We ran GW (G0W0 from r2SCAN) on Ti2N2S (Cmc21) (uniaxially strained by +2% along [001], zero transverse strain) (remark: doubtful: the step to a band edge, which was taken from another method's bands, may not hold here) and found that its computed band gap is 2.65 eV. When CdRhIrTi (F-43m) is calculated with r2SCAN, the average volume per atom is 15.4 Å³ per atom. When Sb5Ga2P6As (R3m) is calculated with PBEsol, the crystal density is 4.306 g/cm3, the average nearest-neighbour interatomic distance is 2.509 Å, the a-axis length is 3.787 Å, the c lattice constant is 94.00 Å and the mean bond length between the Sb site and its 4 nearest neighbours is 2.846 Å. When RhTlCs2F6 (Fm-3m) is calculated with WC, the ΔHf is -2.38 eV per atom. We ran MS1 on Sn3PdBa (I4mm) and found that its density of states N(E) averaged over approximately EF ± 0.2 eV is 0.354 states/eV per atom. We ran rMS-RPBEl on WNbS3Se (R3m) (remark: doubtful: it includes the strain energy of another functional's geometry) and found that its ΔHf is -0.72 eV per atom. We ran r2SCAN on Cs2NiIClBr2 (Pm) (remark: doubtful) and found that its average electron effective mass is 1.43 m_e. We ran HSE06 on Ta2VTiHfC5 (Pm) (under biaxial strain of +2.4% in the (001) plane) and found that its density of states N(E) averaged over approximately EF ± 0.4 eV is 0.234 states/eV per atom, its energy relative to the unstrained structure is 22.67 meV per atom and its direction-averaged in-plane stress σip (positive for tension) is 13.64 GPa. When CuPt5P (P4/mmm) is calculated with LDA, the min. optical phonon freq. at Γ (imag. as negative) is 60.43 cm⁻¹. When AlSnMg6 (P4/mmm) is calculated with LDA (remark: doubtful: the k-mesh, or the interpolation on it, may be too coarse), the c44 is 22.00 GPa. When BaPdGa6 (P4/mmm) is calculated with PET-OMAD-S (machine-learned potential) (remark: without LO-TO splitting), the highest optical phonon frequency at Γ is 215 cm⁻¹. When W2NbS6 (Cm) (at the lattice parameters of NbW2Se6) is calculated with r2SCAN, the density of states N(E) averaged over approximately EF ± 0.2 eV is 0.253 states/eV per atom. We ran LDA on Fe2CoMn (P4/mmm) (+1.5% uniaxial strain parallel to [001]) and found that its element-resolved orbital moment for the most magnetic element is 0.057 μ_B, its energy relative to the unstrained structure is 0.573 meV per atom and its uniaxial stress (tension positive) is 1.499 GPa. When C9H4Cl3IO (P-1) (external pressure of 1.5 GPa) is calculated with MN15, the computed band gap is 6.01 eV. We ran PBE0-1/3 on C12H10CuN12 (P-1) (under biaxial strain of +0.75% in the (001) plane) and found that its computed band gap is 5.73 eV. When Al6As5Sb (P3m1) is calculated with r2SCAN, the c13 is 35.12 GPa, the c33 is 146.1 GPa, the c44 is 37.14 GPa, the νH is 0.253, the Vickers hardness predicted by an empirical model is 6.383 GPa and the longitudinal wave speed cL in a polycrystal is 5.790 km/s. We ran N12 on NiAs-type TiTe and found that its computed band gap is 0.00 eV. When Al4MgSr (P6/mmm) (at the lattice parameters of SrMgGa4) is calculated with PET-OMat-S (machine-learned potential), the bulk modulus B0 is 55 GPa. When Al3In2P3S3 (Pmm2) is calculated with AM05, the computed lowest direct bandgap is 1.339 eV. We ran r2SCAN on Pt3O4 (Pm-3n) (uniaxially strained by -1.5% along [001], zero transverse strain) and found that its average nearest-neighbour interatomic distance is 1.971 Å, its shortest O nearest-neighbour distance is 1.971 Å and its largest O–ligand distance in the first coordination shell is 1.975 Å. We ran r2SCAN on In3TeSeS2 (P-1) (P-1-ordered, unlike-pair fraction 80%) and found that its a-axis length is 6.816 Å, its lattice constant b is 7.893 Å, its c lattice constant is 7.980 Å, its crystal density is 5.761 g/cm3 and its average nearest-neighbour interatomic distance is 2.717 Å. Experimentally, Cu2ZnGeS4 (I-42m) has a density of 4.354 g/cm³ (stannite, 300 K, X-ray). We ran PBEsol on stannite Cu2ZnGeS4 (I-42m) and found that its crystal density is 4.486 g/cm3 and its average nearest-neighbour interatomic distance is 2.268 Å. We ran SevenNet-l3i5 (machine-learned potential) on RbSO4F (P-1) and found that its average volume per atom is 17.3 Å³ per atom. When Hg2Cd2SeTe3 (P1) is calculated with r2SCAN, the crystal density is 6.666 g/cm3, the average nearest-neighbour interatomic distance is 2.755 Å, the a-axis length is 9.142 Å, the lattice constant b is 9.147 Å and the c lattice constant is 9.150 Å. Experimentally, unstrained AuTi (Pm-3m) has a volume of 17.23 Å³/atom (diffraction). We ran rSCAN on B11 AuTi (under biaxial strain of -2% in the (001) plane) and found that its average volume per atom is 16.7 Å³ per atom. When PdCo3Mn (Imm2) (under biaxial strain of -3.6% in the (010) plane) is calculated with PBEsol+DMFT, the max. long-lived d moment (PM state) is 1.384 μ_B, the maximum short-time (τ = 0) d-shell moment is 2.479 μ_B and the mass enhancement m*/m is 2.110. We ran r2SCAN+D3(BJ) on CS2 (Pbcn) (at 1.5 GPa) (remark: doubtful) and found that its average electron effective mass is 1.08 m_e. When Ru2Al2Co (R3m) is calculated with MACE-MPA-0 (machine-learned potential) (remark: without LO-TO splitting), the highest optical phonon frequency at Γ is 336 cm⁻¹. We ran LDA on SnPtY (F-43m) and found that its c44 is 30.08 GPa, its νH is 0.353, its longitudinal wave speed cL in a polycrystal is 4.062 km/s, its transverse elastic wave velocity in the polycrystal is 1.938 km/s and its Debye temperature from elastic constants is 228.1 K. We ran EV93 on Ga2Y2Sc3N7 (R3m) (under biaxial strain of -2.4% in the (0001) plane) and found that its hole effective mass mh* harmonically averaged over directions is 0.590 m_e. We ran SevenNet-0 (machine-learned potential) on Ac2SeH4 (R-3m) and found that its c44 is 21.00 GPa, its νH is 0.365, its longitudinal wave speed cL in a polycrystal is 3.862 km/s, its transverse elastic wave velocity in the polycrystal is 1.780 km/s and its Debye temperature from elastic constants is 228.7 K. When P4SeO7 (P-1) (at 6 GPa) is calculated with TASK, the computed band gap is 3.71 eV.